DFT results

AlGaTe2, two-dimensional crystal / r2SCAN / unit cell dimension a 4.087 angstrom / b lattice parameter 10.05 angstrom / separation of the outermost nuclei along the surface normal 3.580 angstrom
β-Ga2Se3 (Cc) / PBE / unit cell dimension a 6.810 angstrom / b lattice parameter 11.98 angstrom / c 6.774 angstrom / mass per unit volume 4.773 g cm⁻³ / avg. NN distance rNN 2.425 angstrom / β (conventional cell) 108.6 degrees [experimental value: a = 6.66 Å (diffraction structure determination, on the paper's own axes)]
dolomite-type MgB2SnO6, Si-for-B substitution (Si_B), 25% Si / r2SCAN / unit cell dimension a 4.836 angstrom / c 15.26 angstrom / ⟨d⟩ from the doped site to its 3 NNs 1.569 angstrom / change in cell volume per atom 7.570 %
MoPt2Si3 (Pmc21), Al-for-Si substitution (Al_Si) (next to 1 Mo, 5 Pt and 2 Si), 1 in 12 / PBEsol / unit cell dimension a 3.487 angstrom / b lattice parameter 9.177 angstrom / c 5.473 angstrom / ⟨d⟩ from the doped site to its 8 NNs 2.617 angstrom / change in cell volume per atom 0.440 %